Calculated properties

DFT (PBE) predicts that TaSbV2O10 (P4) (remark: doubtful) has a hole effective mass (harmonic mean over directions) of 2.026 mₑ.
B3LYP predicts that layered hexagonal scandium(III) nitride has a calculated min. direct gap of 2.724 eV. Experiment gives ScN (rock-salt, Fm-3m) a smallest direct gap of 2.1 eV.
GLLB-SC predicts that trigonal titanium(IV) oxide (P3_121, #152) (remark: doubtful) has a hole effective mass (harmonic mean over directions) of 2.452 mₑ. Experiment gives TiO2 (anatase, I41/amd) a hole mass of 0.8 m_e.
PBE+U gives Li3Fe3MnO8 (R-3m) a highest spin moment of any atom of 4.280 Bohr magnetons.
HSE06@PBE gives orthorhombic Br2HMgRb (Pmmm, #47) a calculated energy gap of 5.20 eV.
B3LYP predicts that O3-type NaCrS2 (R-3m) has a highest spin moment of any atom of 3.037 Bohr magnetons. In experiments on it, the ordered moment is 2.48 μB (for Cr, powder neutron diffraction).
PET-OMAD-S (machine-learned potential) gives perovskite barium zirconium trisulfide (+3% equibiaxial strain in (100)) a mean atomic volume of 24.3 Å³/atom.
HSE06@PBE gives a sheet of HgPSeS2 (on the lattice of HgSbSeS2) an IP of 6.72 eV.
PET-OMAD-S (machine-learned potential) gives Hf2AlTiC4 (Pmmm) (+1% uniaxial strain along [100], other dimensions held) an energy difference ΔE with respect to the unstrained lattice of 1.452 meV per atom and an applied uniaxial stress (σ > 0 for tension) of 4.133 GPa.
MACE-MPA-0 (machine-learned potential) predicts that orthorhombic ordered Hf0.5Ti0.5N (Pmmn, #59) (remark: without LO-TO splitting) has a highest Γ-point phonon frequency of 600 cm^-1.
r2SCAN meta-GGA gives trigonal C2Ge2NbSi3 (P3m1, #156) (remark: doubtful: it includes the strain energy of another functional's geometry) an enthalpy of formation of 0.17 eV/atom.
rev-vdW-DF2 predicts that trigonal C3GeSi2 (P3m1, #156) has an enthalpy of formation of 0.82 eV/atom.
SevenNet-l3i5 (machine-learned potential) predicts that hexagonal Al3N8V3 (P-6, #174) has a mean atomic volume of 12.8 Å³/atom.
HSE06 hybrid DFT gives monoclinic ditantalum pentoxide (Cm, #8) ([100]–[010] shear strain: +4.5%) a calculated energy gap of 4.56 eV. In experiments on Ta2O5 (phase not stated), the band gap is 4.0 eV (n-type).
DFT (PBE) gives cubic Mg4N4Sn (P-43m, #215) a hole effective mass (harmonic mean over directions) of 2.248 mₑ, a Voigt–Reuss–Hill shear modulus of 77.29 GPa, a Young's modulus (Voigt–Reuss–Hill average) of 187.6 GPa, a single-crystal elastic constant C11 of 216.2 GPa and a single-crystal elastic constant C12 of 55.86 GPa.
LAK gives ZrGeO4 (P-4m2) a CBM effective mass of 0.31 mₑ.
mBJ predicts that monoclinic LiO8Sb3 (P2_1/c, #14) (under 3 GPa pressure) has a calculated min. direct gap of 2.817 eV.
DFT (PBEsol) gives hexagonal hafnium(III) nitride (P6_3mc, #186) an enthalpy of formation of -1.44 eV/atom. Measurements on HfN (Fm-3m) find a formation enthalpy of -369.3 kJ/mol, or -1.914 eV/atom (298 K).
DFT (PBE) gives gray antimony (Sb) (remark: doubtful: it includes the strain energy of another functional's geometry) an E − E(Pm-3m) of -69.20 meV per atom.
DFT (PBE) gives cubic BiCePd (F-43m, #216) a highest spin moment of any atom of 0.832 Bohr magnetons.
MACE-MPA-0 (machine-learned potential) predicts that monoclinic MoReSe4 (Cm, #8) (remark: doubtful: it includes the strain energy of another functional's geometry) has an enthalpy of formation of -0.43 eV/atom.
DFT (PBEsol) gives monoclinic CoPd3Pt4Si8 (Pm, #6) (+2.4% uniaxial strain parallel to [100]) a mean atomic volume of 14.4 Å³/atom.
GW (G0W0 from PBE) predicts that WO3 (Pm-3m) (-2% biaxial strain in the (001) plane) has a calculated min. direct gap of 1.986 eV. In experiments on unstrained WO3 (P21/c), the smallest direct gap is 3.5 eV (direct optical gap, photoelectrochemical).
PBEsol+D3(BJ) gives α-cristobalite silicon(IV) oxide (P4_12_12, #92) a mean atomic volume of 13.5 Å³/atom. Measurements on it find a volume of 14.27 Å³/atom (diffraction).